Calculations on intermetallic NbCo$_4$Al$_5$ (space group P4/mmm, No. 123) with mBEEF yield an average DOS within approximately ±0.4 eV of the Fermi level of 0.480 states/eV per atom.

With r2SCAN meta-GGA, we obtain for the (001) surface plane of Ag$_4$TeO$_5$ (space group I4/m, No. 87) (7.8-Å-thick slab) an average nearest-neighbour interatomic distance of 2.044 Å, a film thickness (nucleus to nucleus) of 6.508 Å and a shortest interatomic distance of 1.851 Å.

Calculations on the point defect $\mathrm{V_{Sr}}^{0}$ in cubic perovskite SrNiO$_3$ (simulation box of 40 atoms) with GGA-PBEsol (remark: doubtful) yield an average DOS within approximately ±0.4 eV of the Fermi level of 1.021 states/eV per atom, a spin polarization near the Fermi level of -31.30 %, a total spin magnetic moment of the cell of 6.837 μ_B and a maximum spin magnetic moment on a single atom of 0.285 μ_B.

With r2SCAN meta-GGA, we obtain for Hf$_2$ZrCN$_2$ (space group C2/m, No. 12) an average DOS within approximately ±0.4 eV of the Fermi level of 0.248 states/eV per atom.

With HSE06 hybrid DFT, we obtain for intermetallic La$_5$Ag$_4$ (space group C2/m, No. 12) an average DOS within approximately ±0.2 eV of the Fermi level of 0.967 states/eV per atom.

Calculations on the point defect $\mathrm{Al_{Fe}}$ in Fe$_2$Si$_3$ (iron silicide) (space group P$\bar{3}$m1, No. 164) (1/18 substitution) with r2SCAN meta-GGA yield an a-axis length of 3.828 Å, a lattice constant c of 4.653 Å, an avg. dopant–NN distance (11 neighbors) of 2.529 Å and a per-atom volume change ΔV/V$_0$ of 1.490 %.

With r2SCAN+rVV10, we obtain for TiSnPtS$_6$ (titanium tin platinum sulfide) (space group R3, No. 146) an electron effective mass m* of 1.21 m_e.

Calculations on Mn$_5$Co$_6$Si (manganese cobalt silicide) (space group Immm, No. 71) with r2SCAN meta-GGA yield an average DOS within approximately ±0.4 eV of the Fermi level of 0.577 states/eV per atom, a spin polarization near the Fermi level of 71.87 % and a maximum spin magnetic moment on a single atom of 3.142 μ_B.

Calculations on the (11$\bar{2}$0) surface plane of intermetallic TbGa$_2$ (space group P6/mmm, No. 191) (8.4-Å-thick slab) with PBEsol+U+SOC (remark: doubtful: it includes the strain energy of another functional's geometry) yield a surface energy per unit area of 1.4 J m-2.

Calculations on Sn$_2$HgSe$_3$ (tin mercury selenide) (space group C2/c, No. 15) with PET-MAD-S 1.6 (machine-learned potential) yield an E$_f$ of -0.3 eV/atom.

Calculations on Sc$_3$HfC$_2$Sb$_2$ (space group P3m1, No. 156) with GGA-PBEsol yield a frequency of the lowest Γ-point optical mode (negative values denote imaginary frequencies) of 59.51 cm-1.

With r2SCAN meta-GGA, we obtain for VMoN2 (space group Pmm2) an average DOS within approximately ±0.4 eV of the Fermi level of 0.458 states/eV per atom and a MoN–VN mixing energy (P$\bar{6}$m2 endmembers as reference) of -21.36 meV/atom.

Calculations on the (001) surface plane of intermetallic TmAu$_2$ (space group I4/mmm, No. 139) (4.5-Å-thick slab) with TASK yield an average DOS within approximately ±0.2 eV of the Fermi level of 2.179 states/eV per atom, a spin polarization near the Fermi level of -93.28 % and a maximum spin magnetic moment on a single atom of 1.311 μ_B.

Calculations on the point defect $\mathrm{Pb_{Sn}}$ (site 2 of 5) in Sn$_7$ZnO$_8$ (tin zinc oxide) (space group Amm2, No. 38) (1/14 substitution) with PBEsol+D3(BJ) (remark: doubtful: it includes the strain energy of another functional's geometry) yield a ΔE$_{sub}$ of 0.5 eV.

With GGA-PBEsol, we obtain for the (001) surface plane of intermetallic Au$_5$Cu$_2$ (space group C2/c, No. 15) (3.6-Å-thick slab) an average DOS within approximately ±0.2 eV of the Fermi level of 0.370 states/eV per atom.

With BEEF-vdW, we obtain for the point defect $\mathrm{Hf_{V}}$ (site 3 of 5) in intermetallic V$_{11}$Ru (space group C2/m, No. 12) (1/22 substitution) (remark: doubtful: it includes the strain energy of another functional's geometry) a ΔE$_{sub}$ of 0.9 eV.

Calculations on the point defect $\mathrm{Pb_{Al}}$ in intermetallic PtPd$_2$Al (space group Fmmm, No. 69) (1/8 substitution) with DFT-LDA yield an average DOS within approximately ±0.4 eV of the Fermi level of 0.583 states/eV per atom.

With DFT-LDA, we obtain for the (010) surface plane of RbI$_3$ (rubidium iodide) (space group Pnma, No. 62) (13.1-Å-thick slab) (remark: doubtful: it includes the strain energy of another functional's geometry) a surface energy per unit area of 0.1 J m-2.

Calculations on the point defect $\mathrm{N_{i}}^{0}$ in Ti$_2$AlC (titanium aluminum carbide) (space group R$\bar{3}$m, No. 166) (relative to the pure elements, supercell of 28 atoms) with PET-OMAD-S (machine-learned potential) yield an E$_f$ of -1.7 eV.

Calculations on the point defect $\mathrm{v_{N}}^{0}$ (next to 1 S and 1 V) in VS$_2$N$_3$Cl$_2$ (space group P$\bar{1}$, No. 2) (simulation box of 32 atoms) with DFT-LDA yield a calculated gap between the highest occupied and lowest unoccupied levels of 0.000 eV.

Calculations on BeZnTe$_2$ (beryllium zinc telluride) (space group P3m1, No. 156) with HLE17 yield an electron effective mass m* of 0.21 m_e.

With r2SCAN meta-GGA, we obtain for enargite-type Cu$_3$PS$_4$ an a-axis length of 7.221 Å, a lattice constant b of 6.291 Å and a lattice constant c of 6.038 Å. As measured, it has a = 7.282, b = 6.339, c = 6.075 Å (diffraction, on the paper's own axes).

With r2SCAN+D3(BJ), we obtain for the point defect $\mathrm{Cl_{S}}$ in NaCNS (space group Pnma, No. 62) (1/8 substitution) a total spin magnetic moment of the cell of 1 μ_B and a maximum spin magnetic moment on a single atom of 0.346 μ_B.

With HISS, we obtain for the (11$\bar{2}$0) surface plane of intermetallic Pt$_2$AuCu (space group R$\bar{3}$m, No. 166) (12.4-Å-thick slab) a calculated VBM–CBM gap of 0.0 eV.